DFT results

## KGaSiS4 in No. 82
DFT (PBEsol) results
calculated smallest direct gap: 3.233 eV

## CsPb2F5 in I4/mmm, +1.6% uniaxial strain along [100], other dimensions held
DD-r2SCANH results
calculated smallest direct gap: 6.456 eV

## SrSbH in R3m
DFT (PBEsol) results
remark: doubtful: the gap is so narrow that the bands may be crossed or inverted
calculated smallest direct gap: 1.354 eV

## AgSeO3 in No. 11, lattice parameters set to AgTeO3 values
mBJ results
calculated smallest direct gap: 1.587 eV

## AlNbO4 in No. 216
r2SCAN-L results
calculated smallest direct gap: 5.199 eV

## Cs2Al2P2S in No. 12
HSE12s+SOC results
calculated smallest direct gap: 2.794 eV
hole mass (harmonic mean over directions): 0.625 m_e
shear modulus (Hill average): 20.23 GPa
Young's modulus (Hill average): 49.54 GPa
Poisson's ratio (Hill average): 0.225
longitudinal speed of sound in a polycrystal: 4.024 km/s

## Y2Se2Te in No. 164
HSE06 hybrid DFT results
calculated smallest direct gap: 2.434 eV
hole mass (harmonic mean over directions): 0.306 m_e

## K2SnH6 in No. 225
DFT (PBEsol) results
calculated smallest direct gap: 1.437 eV

## K2AgTlI4 in No. 10
rSCAN results
calculated smallest direct gap: 3.127 eV

## AuAlS2 in No. 166, (0001) in-plane biaxial strain of +1%
HSE06 hybrid DFT results
calculated smallest direct gap: 3.083 eV

## Li3N in No. 221
HISS results
calculated smallest direct gap: 3.158 eV

## Mg2HgZnS4 in No. 156
OFR2 results
calculated smallest direct gap: 1.263 eV

## Ca3SnF2 in No. 63, (001) in-plane biaxial strain of +1.6%
TASK results
calculated smallest direct gap: 1.910 eV

## ZnGeN2 in R3m
SCAN0 results
calculated smallest direct gap: 1.365 eV
lab value: ZnGeN2 (Pna21): band gap 3.2 eV (powder, diffuse reflectance at room temperature)

## CsRbHOCl in No. 1
evGW0@r2SCAN results
calculated smallest direct gap: 6.099 eV

## CaZrPbO5 in No. 2, ε = +2.4% along [100], all other strain components zero
DD-RSH-CAM+SOC results
calculated smallest direct gap: 4.040 eV